PET-MAD-S 1.6+D3(BJ) (machine-learned potential) gives ordered MoS1.5Se0.5 in #156 (+2.4% uniaxial deformation along [11-20]) a volume of 18.8 Å³ per atom.
CHGNet 0.3.0 (machine-learned potential) predicts that Cu2 O4 Zn1 in #141 (biaxially strained by +1% in the (110) plane) has a volume of 11.5 Å³ per atom.
PBE+U predicts that Cs4 Fe2 O5 in #15 has a volume of 23.7 Å³ per atom.
MACE-MPA-0 (machine-learned potential) predicts that spinel cobalt rhodite has a volume of 11.4 Å³ per atom.
rigid-ion Morse (force field) gives Mg2ZnO3 in C2/m (-0.75% biaxial strain in the (001) plane) a volume of 9.3 Å³ per atom.
MACE-MPA-0+D3(BJ) (machine-learned potential) predicts that Hf2 O8 Ti1 V1 in #8 (biaxially strained by +1.2% in the (001) plane) has a volume of 13.6 Å³ per atom.
EAM (force field) gives Co1 Ni1 W2 in #225 (6 GPa) a volume of 13.4 Å³ per atom.
DFT (PBE) gives zinc-blende CdTe in F-43m a volume of 36.3 Å³ per atom. When CdTe (F-43m) is measured, the volume is 34.01 Å³/atom (diffraction).
PET-OMat-S (machine-learned potential) gives cubic silver oxide a volume of 18.6 Å³ per atom. In experiments on it, the volume is 17.98 Å³/atom (diffraction).
TPSS predicts that Mo2 Si6 W1 in #21 (-1.6% uniaxial deformation along [010]) has a volume of 13.2 Å³ per atom.
MACE-MPA-0 (machine-learned potential) predicts that corundum-type titanium(III) oxide in #167 (biaxially strained by +1% in the (10-10) plane) has a volume of 10.6 Å³ per atom. In experiments on unstrained Ti2O3 (R-3c), the volume is 10.53 Å³/atom (diffraction).
DFT (PBEsol) gives Co1 Ni1 Pd1 in #156 (biaxially strained by -1.5% in the (11-20) plane) a volume of 11.8 Å³ per atom.
DFT (PBE) predicts that CdZnSeTe in R3m (+1.6% biaxial strain in the (0001) plane) has a volume of 30.0 Å³ per atom.
DFT (PBE) gives Co4 Cu1 Ru1 in #12 (-1.2% uniaxial deformation along [100]) a volume of 11.5 Å³ per atom.
DFT (PBE) gives Ag6 Se5 Te1 in #156 a volume of 26.9 Å³ per atom.
MACE-MPA-0 (machine-learned potential) gives O6 Ru1 Sn1 Sr2 in #87 (+2.4% uniaxial deformation along [100]) (remark: not the ground state) a volume of 13.4 Å³ per atom.